Formula  Symmetry  System  Method  Remark  Result  measured
Na2SrSiO4  I-42m  -  PBEsol  -  compression modulus 75 GPa  -
NaCaLaBr6  P3  -  PET-MAD-S 1.6 (machine-learned potential)  -  wavenumber of the lowest-lying optical phonon at the Brillouin zone centre (negative if imaginary) 51.44 1/cm  -
TaB2  R-3m  -  r²SCAN  -  DOS within ~0.2 eV of E_F 0.365 states/eV per atom; average Fermi velocity 6.226 10⁵ m/s; isotropic shear modulus μ (Hill approximation) 190.8 GPa; E_Hill 461.2 GPa; C11 451.0 GPa; C12 149.6 GPa  TaB2 (P6/mmm): shear modulus 228 GPa (powder), Young's modulus 550 GPa
InP  I4/m  at 1 GPa  SOGGA  -  DOS within ~0.2 eV of E_F 0.375 states/eV per atom  -
LaPdSi  P-6m2  +1.2% uniaxial strain along [1-100]  r²SCAN  -  calculated bandgap energy 0.0 eV  -
Ni2B  P63/mmc  -  PET-OMat-S (machine-learned potential)  -  wavenumber of the lowest-lying optical phonon at the Brillouin zone centre (negative if imaginary) 76.24 1/cm  -
Na2LiRhH6  P-3m1  -0.8% biaxial strain in the (0001) plane  RS-DDH  -  calculated bandgap energy 5.3 eV  -
KTlCu4Nb2S8  Pm  -  vdW-DF-C09  doubtful: it includes the strain energy of another functional's geometry  formation enthalpy -0.9 eV atom⁻¹  -
Cd5Cu  P4/mmm  constrained to the Au5Cu lattice  PBEsol  without LO-TO splitting  top zone-centre optical mode 222 1/cm  -
Ba4ZnCd  Cmmm  under biaxial strain of -4.5% in the (001) plane  r2SCAN+SOC  -  DOS within ~0.2 eV of E_F 1.003 states/eV per atom; elastic strain energy 19.33 meV/atom; mean in-plane normal stress in the tension-positive convention -1.626 GPa  -
CrPdFeNi3  R3m  -  PBEsol  not the ground state  Poisson's ratio ν_H in the Hill approximation 0.302; longitudinal wave velocity of the polycrystalline aggregate 5.642 km s⁻¹; polycrystalline transverse sound velocity 3.006 km s⁻¹; Debye temperature derived from elastic moduli 438.2 K  -
h-MgO  P63/mmc  -  r²SCAN  -  V/N 11 Å³/atom  MgO (Fm-3m): volume 9.34 Å³/atom (diffraction)
Cd7ZnSe8  P3m1  -  PET-MAD-S 1.6 (machine-learned potential)  without LO-TO splitting  top zone-centre optical mode 222 1/cm  -
Nb4W  I4/m  under biaxial strain of +1.5% in the (001) plane  PBEsol  -  DOS within ~0.2 eV of E_F 1.123 states/eV per atom; elastic strain energy 5.332 meV/atom; mean in-plane normal stress in the tension-positive convention 3.221 GPa  -
Sb4S5  P21  -  vdW-DF-C09  doubtful: it includes the strain energy of another functional's geometry  formation enthalpy -0.3 eV atom⁻¹  -
Sn2Ge2Se3Te  Pm  +1.5% [010] uniaxial strain  rVV10  without LO-TO splitting  top zone-centre optical mode 190 1/cm  -
HgZn4Se2Te3  R3m  -  HSE06  -  formation enthalpy -0.6 eV atom⁻¹  -
Cu3Ag  P-6m2  -  HSE06  -  Debye temperature derived from elastic moduli 279.6 K  -
Li2Sr2PSb  P-6m2  -  HSE06  -  formation enthalpy -1.0 eV atom⁻¹  -
Ba2SrMgZn2Se6  C2/m  -  PBEsol  -  formation enthalpy -1.5 eV atom⁻¹  -
Mg3Hf2ZrO9  Cmmm  -  HSE06  -  formation enthalpy -2.7 eV atom⁻¹  -
TiNiC  P-62m  -  HSE06  -  calculated bandgap energy 0.0 eV  -
TaNbPt2S6Se2  Cm  under biaxial strain of -3% in the (001) plane  GFN1-xTB (tight binding)  -  V/N 16 Å³/atom  -
MoZn2Al  P4/mmm  [100]–[001] shear strain: +1.5%  PBEsol  -  calculated bandgap energy 0.0 eV  -